Within PET-OMat-S (machine-learned potential), SnGe2 (space group Imm2) is found to have a ΔH_f of 0.03 eV atom⁻¹.
The (100) surface of GeSc2Se2Te2 (space group #44) (8.4 Å film) was studied in PBEsol, where its electron affinity equals 4.15 eV.
Within vdW-DF-cx, isoferroplatinum (Pt3Fe) (remark: not the ground state; doubtful: it includes the strain energy of another functional's geometry) is found to have a ΔH_f of -0.18 eV atom⁻¹. In the lab, Pt3Fe (Pm-3m) shows a formation enthalpy of -82.78 kJ/mol (high-temperature direct synthesis calorimetry).
Within PBE0@PBE, the (001) surface of CsBSe3 (space group #14) (8.9 Å film) is found to have an electron affinity of 2.15 eV.
Within PBE+D3(BJ), the point defect Zr_Hf^{0} in HfZrSe2Te2 (space group #10) (24-atom cell) is found to have a mean density of states in a window of roughly ±0.4 eV centred on E_F of 0.253 states/eV per atom.
A neutral Cd-on-S antisite in CdZnS2 (space group P-4m2) (32-atom cell, from the pure elements) was studied in r2SCAN, where its E_f equals 4.37 eV.
Within PBEsol, F substituting for O (site 3 of 4) in HfZrO4 (space group P21/m) (12.5% F) is found to have a total spin moment per cell of 1 Bohr magnetons and a largest single-site spin moment (m_max) of 0.288 Bohr magnetons.
The (001) surface of rock-salt HfN (18.2 Å film) was studied in PBEsol, where its theoretical bandgap energy equals 0.00 eV. When bulk HfN (Fm-3m) is measured, the band gap is 0 eV (a metal, no gap).
Within PBE, the (101) surface of TlSe-type TlInSe2 (5.2 Å film) is found to have an electron affinity of 3.22 eV.
Within r2SCAN, a two-dimensional (2D) nanosheet of beta-HfNI (2 layers) is found to have a directionally averaged hole effective mass (harmonic mean) of 0.439 m_e.
Within PBE, the (001) surface of RuCo (space group P2/m) (6.4 Å film) (remark: doubtful) is found to have a mean density of states in a window of roughly ±0.2 eV centred on E_F of 1.563 states/eV per atom.
Within PBEsol, the (100) surface of Al5P4As (space group Imm2) (7.8 Å film) is found to have a specific surface energy of 0.94 J m-2.
Within PBE, the point defect V_Si^{0} in Ge2SiN4 (space group #122) (28-atom cell) is found to have a total spin moment per cell of 4 Bohr magnetons and a largest single-site spin moment (m_max) of 0.261 Bohr magnetons.
The (110) surface of HfGeTe4 (space group Cmc21) (11.5 Å film) was studied in LDA, where its ionization potential (IP) equals 4.97 eV.
Within PBE, the (11-20) surface of NaBiTe2 (space group R-3m) (9.0 Å film) is found to have a theoretical bandgap energy of 1.22 eV.
Within r2SCAN, Hf substituting for Th in ThFe2 (space group Fd-3m) (12.5% Hf) is found to have a mean density of states in a window of roughly ±0.4 eV centred on E_F of 1.084 states/eV per atom, a spin polarization near E_F of -26.61 %, a total spin moment per cell of 29.98 Bohr magnetons and a largest single-site spin moment (m_max) of 2.509 Bohr magnetons.
Within GLLB-SC, WMo2S6 (space group #8) is found to have a theoretical minimum vertical band gap of 1.768 eV.
Within PBEsol, a film with its surfaces parallel to the (110) planes of GaN (about 8 Å thick, with In for the outermost Ga) is found to have a vacuum work function of 4.65 eV.
Within PET-OMAD-S (machine-learned potential), the (010) surface of LaAu (space group #63) (5.7 Å film) is found to have a specific surface energy of 0.62 J m-2.
Within PBEsol, MgCd2Zn3O6 (space group #8) is found to have a polycrystalline longitudinal sound velocity of 5.330 km s⁻¹, a transverse sound velocity v_t of the polycrystalline aggregate of 2.278 km s⁻¹ and a Debye temperature from elastic constants of 325.1 K.
Within HSEsol, a two-dimensional (2D) nanosheet of MgAl2H8 (space group #164) (2 layers) is found to have an electron affinity of 2.87 eV.
Within PBE, the point defect Al_Si in sinoite (Si2N2O) (1 in 12) (remark: doubtful) is found to have a total spin moment per cell of 0.169 Bohr magnetons and a largest single-site spin moment (m_max) of 0.026 Bohr magnetons.
Within r²SCAN+rVV10, 1T-TiSe2 is found to have a mean density of states in a window of roughly ±0.2 eV centred on E_F of 0.217 states/eV per atom and an average electron speed at the Fermi level of 3.630 10⁵ m/s.
Within PBE+D3(BJ), the (10-10) surface of ZnO (11.2 Å film) is found to have an ionization potential (IP) of 5.78 eV. When it is measured, the ionisation energy is 8 eV ((10-10) face).
PbAl2SnO6 (space group #146) was studied in PBEsol, where its mean atomic volume equals 10.9 A^3/atom.
Within WC, the (11-20) surface of InGa3C3 (space group #187) (5.2 Å film) is found to have a theoretical bandgap energy of 0.00 eV.
A sheet of Bi3SbAs2Se3Te6 was studied in LDA (remark: doubtful), where its electron affinity equals 4.98 eV.
Within EAM (force field), PdPt2Ni (space group #47) is found to have a mean atomic volume of 13.8 A^3/atom.
Within PBEsol, the (0001) surface of hcp Co (4.0 Å film) is found to have an average nearest-neighbor distance of 2.361 Å, a geometric slab thickness excluding atomic radii of 1.886 Å and a shortest interatomic distance d_min of 2.361 Å.
BiSeI (space group #62) was studied in PBEsol (remark: doubtful), where its directionally averaged hole effective mass (harmonic mean) equals 0.842 m_e.
KMnS2 (space group #15) was studied in HSE06, where its largest single-site spin moment (m_max) equals 2.103 Bohr magnetons.
Within PBE, CsRb3Pd2Bi2As2 (space group #38) is found to have a theoretical bandgap energy of 0.45 eV.